DFT results

formula; space group; system; theory; remark; result; experiment
TiW; Pm-3m; +2.4% uniaxial strain along [111]; r2SCAN meta-GGA; -; "density of states within about 0.2 eV of the Fermi energy 1.623 states/eV per atom; average Fermi velocity 4.542 10⁵ m/s; total energy per atom referenced to zero strain 4.760 meV/atom; uniaxial stress σ (positive in tension) 3.877 GPa"; -
Co2IrRu; C2/m; +1.6% strain along [010], no Poisson relaxation; DFT (PBE); -; "density of states within about 0.2 eV of the Fermi energy 1.495 states/eV per atom; average Fermi velocity 3.221 10⁵ m/s; near-E_F spin polarization -10.14 %; largest local spin magnetic moment μ_spin 1.296 Bohr magnetons; total energy per atom referenced to zero strain 4.583 meV/atom; uniaxial stress σ (positive in tension) 7.182 GPa"; -
Cu2InAl3; Fmm2; -; revPBE; -; density of states within about 0.2 eV of the Fermi energy 0.349 states/eV per atom; -
ordered W0.5Mo0.5BiBr; P-6m2; -; vdW-DF-cx; -; "density of states within about 0.2 eV of the Fermi energy 1.025 states/eV per atom; near-E_F spin polarization 14.57 %; largest local spin magnetic moment μ_spin 0.497 Bohr magnetons"; -
BaPd2SbBi; Pmm2; -1.2% equibiaxial strain in (001); WC; -; density of states within about 0.2 eV of the Fermi energy 0.546 states/eV per atom; -
cubic perovskite MoBaO3; Pm-3m; +1% equibiaxial strain in (110); PBE+SOC; -; density of states within about 0.2 eV of the Fermi energy 0.382 states/eV per atom; -
Ti2Co; Fm-3m; -; r2SCAN meta-GGA; -; density of states within about 0.2 eV of the Fermi energy 0.885 states/eV per atom; -
PbSnBa2O6; P4/mmm; -; r2SCAN meta-GGA; doubtful; density of states within about 0.2 eV of the Fermi energy 0.026 states/eV per atom; -
SnVTiS6; -; sheet; r²SCAN+rVV10; -; density of states within about 0.2 eV of the Fermi energy 0.469 states/eV per atom; -
rock-salt CrN; Fm-3m; -; DFT (PBEsol); not the ground state; "density of states within about 0.2 eV of the Fermi energy 1.162 states/eV per atom; average Fermi velocity 2.500 10⁵ m/s; near-E_F spin polarization 55.76 %; largest local spin magnetic moment μ_spin 1.834 Bohr magnetons"; ordered moment 2.4 μB (for Cr, in the orthorhombic phase below the Néel point, by neutron diffraction)
AgTlSe; P4/mmm; under 15 GPa; LDA (VWN); -; density of states within about 0.2 eV of the Fermi energy 0.398 states/eV per atom; -
InBi (indium monobismuthide); P4/nmm; +1% equibiaxial strain in (001); DFT-LDA; -; density of states within about 0.2 eV of the Fermi energy 0.297 states/eV per atom; -
Nb4ZrC2N3; R3m; -; DFT (PBEsol); -; density of states within about 0.2 eV of the Fermi energy 0.404 states/eV per atom; -
CsCl-type PdLi; Pm-3m; +1% biaxial strain in the (001) plane; r2SCAN meta-GGA; -; "density of states within about 0.2 eV of the Fermi energy 0.294 states/eV per atom; average Fermi velocity 8.336 10⁵ m/s; total energy per atom referenced to zero strain 0.692 meV/atom; average in-plane stress (σ_xx + σ_yy)/2 (tensile > 0) 0.935 GPa"; -
ZrS (zirconium monosulfide); P4/nmm; -0.75% equibiaxial strain in (001); DFT-LDA; -; "density of states within about 0.2 eV of the Fermi energy 0.654 states/eV per atom; total energy per atom referenced to zero strain 2.291 meV/atom; average in-plane stress (σ_xx + σ_yy)/2 (tensile > 0) -2.707 GPa"; -
NbS2 (niobium(IV) sulfide); -; sheet; DFT-LDA; -; density of states within about 0.2 eV of the Fermi energy 0.845 states/eV per atom; -